DFT results

CaYCdAg (space group F-43m)
functional: MACE-MPA-0 (machine-learned potential)
lowest optical phonon at the zone centre (negative if imaginary): 61.89 cm⁻¹

TaNb2Mo3 (space group Cmmm)
functional: PET-OMat-S (machine-learned potential)
lowest optical phonon at the zone centre (negative if imaginary): 55.36 cm⁻¹

Li2HgSiSe2Te2 (space group Fmm2)
functional: r²SCAN
lowest optical phonon at the zone centre (negative if imaginary): 20.81 cm⁻¹

LiZn2AlSe4 (space group I-42m)
functional: PBEsol
lowest optical phonon at the zone centre (negative if imaginary): 70.84 cm⁻¹
mean electronic relative permittivity: 6.205
long-wavelength refractive index (mean over directions): 2.491

chalcopyrite magnesium silicon nitride (space group I-42d), +4.5% uniaxial strain along [110]
functional: r²SCAN
lowest optical phonon at the zone centre (negative if imaginary): 272.1 cm⁻¹
mean lattice thermal conductivity at 300 K: 49.73 W/(m K)
lattice thermal conductivity across the c axis at 300 K: 53.58 W/(m K)
lattice thermal conductivity along the c axis at 300 K: 42.03 W/(m K)
mean lattice thermal conductivity at 300 K with a single isotope of each element: 52.27 W/(m K)
experimental value: unstrained MgSiN2 (Pna21): thermal conductivity 23 W/(m K) (polycrystal, 300 K), thermal conductivity 23 W/(m K) (ceramic, 300 K)

BaIr2Sn2 (space group I4/mmm)
functional: SevenNet-l3i5 (machine-learned potential)
lowest optical phonon at the zone centre (negative if imaginary): 14.19 cm⁻¹

Ga3As2Sb (space group P6_3mc)
functional: PBEsol
lowest optical phonon at the zone centre (negative if imaginary): 31.07 cm⁻¹
mean lattice thermal conductivity at 300 K: 17.41 W/(m K)
lattice thermal conductivity across the c axis at 300 K: 19.89 W/(m K)
lattice thermal conductivity along the c axis at 300 K: 12.46 W/(m K)
mean lattice thermal conductivity at 300 K with a single isotope of each element: 17.73 W/(m K)

In4GaAlN6 (space group P3m1)
functional: PET-OMAD-S+D3(BJ) (machine-learned potential)
lowest optical phonon at the zone centre (negative if imaginary): 48.07 cm⁻¹
mean lattice thermal conductivity at 300 K: 50.66 W/(m K)
lattice thermal conductivity across the c axis at 300 K: 57.02 W/(m K)
lattice thermal conductivity along the c axis at 300 K: 37.92 W/(m K)
mean lattice thermal conductivity at 300 K with a single isotope of each element: 51.44 W/(m K)

Rh2PdSn (space group I4/mmm)
functional: PET-MAD-S 1.6 (machine-learned potential)
lowest optical phonon at the zone centre (negative if imaginary): 148.6 cm⁻¹

HfZrMoRh (space group P4mm)
functional: HSE06
lowest optical phonon at the zone centre (negative if imaginary): 88.31 cm⁻¹

SrTe (space group P63/mmc), at 1.5 GPa
functional: r²SCAN
lowest optical phonon at the zone centre (negative if imaginary): 85.20 cm⁻¹
mean electronic relative permittivity: 5.378
long-wavelength refractive index (mean over directions): 2.319
birefringence (extraordinary less ordinary index): 0.014
experimental value: SrTe (Fm-3m) at ambient pressure: refractive index 2.41 (at 589 nm)

WTiSe3Te (space group P3m1), -4.5% biaxial strain in the (0001) plane
functional: r2SCAN+D3(BJ)
lowest optical phonon at the zone centre (negative if imaginary): 15.35 cm⁻¹

Zr2CoSi2 (space group Immm), on the lattice of Zr2PdSi2
functional: r²SCAN
lowest optical phonon at the zone centre (negative if imaginary): 149.9 cm⁻¹

C15 Laves phase TaV2, -0.8% biaxial strain in the (111) plane
functional: PET-MAD-S 1.6 (machine-learned potential)
lowest optical phonon at the zone centre (negative if imaginary): 147.8 cm⁻¹

CuGa3As2Se2 (space group P-4m2), at 3 GPa
functional: r²SCAN
lowest optical phonon at the zone centre (negative if imaginary): 55.22 cm⁻¹

ordered WSe1.5Te0.5 (space group P3m1), -3% biaxial strain in the (0001) plane
functional: r2SCAN+rVV10
lowest optical phonon at the zone centre (negative if imaginary): 22.22 cm⁻¹

Sn5GeSi3C3 (space group Cm), +2% biaxial strain in the (010) plane
functional: r²SCAN
lowest optical phonon at the zone centre (negative if imaginary): 75.44 cm⁻¹

Ba2AuCu (space group R3m)
functional: optB88-vdW
lowest optical phonon at the zone centre (negative if imaginary): 53.59 cm⁻¹

Na2ZnSiS2Se2 (space group Fmm2), +1.2% biaxial strain in the (010) plane
functional: PBEsol
lowest optical phonon at the zone centre (negative if imaginary): 62.40 cm⁻¹
mean electronic relative permittivity: 4.791
long-wavelength refractive index (mean over directions): 2.189

CaNbOsGa (space group F-43m)
functional: PET-MAD-S 1.6+D3(BJ) (machine-learned potential)
lowest optical phonon at the zone centre (negative if imaginary): 149.2 cm⁻¹

silver(II) sulphate (AgSO4) (space group I-4)
functional: r²SCAN
lowest optical phonon at the zone centre (negative if imaginary): -26.93 cm⁻¹

Pb4P2IBr (space group P2/m), on the lattice of Ba4P2IBr
functional: PET-MAD-S 1.6 (machine-learned potential)
lowest optical phonon at the zone centre (negative if imaginary): -62.65 cm⁻¹

Ti10PbSi (space group C2/m)
functional: PBEsol
remark: doubtful: it relaxed to a cell whose proportions differ from the given one's by over 8%
lowest optical phonon at the zone centre (negative if imaginary): 64.07 cm⁻¹

CoPd7 (space group Fm-3m)
functional: PBEsol
lowest optical phonon at the zone centre (negative if imaginary): 79.12 cm⁻¹